At the r2SCAN+rVV10 level, ReMn6N2H7 (space group Fm-3m) shows a ΔH_f of -0.1 eV atom⁻¹. At the r2SCAN+rVV10 level, BiSiTe3 (space group P-31m) shows a V/N of 34 Å³ per atom. According to r2SCAN, LuYF6 (space group P-1) has a ΔH_f of -4.4 eV atom⁻¹. At the HSE06 level, Bi2Al4O9 (space group Pbam) shows a calculated direct band gap of 4.20 eV, a mass density of 6.21 g/cc and an energy above the lowest-energy combination of other phases of -27 meV/atom. As measured, Bi2Al4O9 (Pbam) has a density of 6.12 g/cm³. According to r2SCAN, CoNi4Sn (space group F-43m) has a V/N of 12 Å³ per atom. According to r2SCAN+rVV10, cobalt chloride (space group I41/amd) has a largest local moment of 2.60 Bohr magnetons, a saturation magnetisation μ_0M_s of 0.57 T and an energy gain of the FM state over the most stable alternative spin configuration of 5 meV per magnetic atom. When CoCl2 (R-3m) is measured, the ordered moment is 3 μB (for Co, neutron diffraction). According to r2SCAN, half-Heusler TaFeSb (space group F-43m) has a magnetic moment per atom of 0.0 Bohr magnetons per atom. According to HSE06, calcite lutetium borate (space group R-3c) has a calculated direct band gap of 7.41 eV.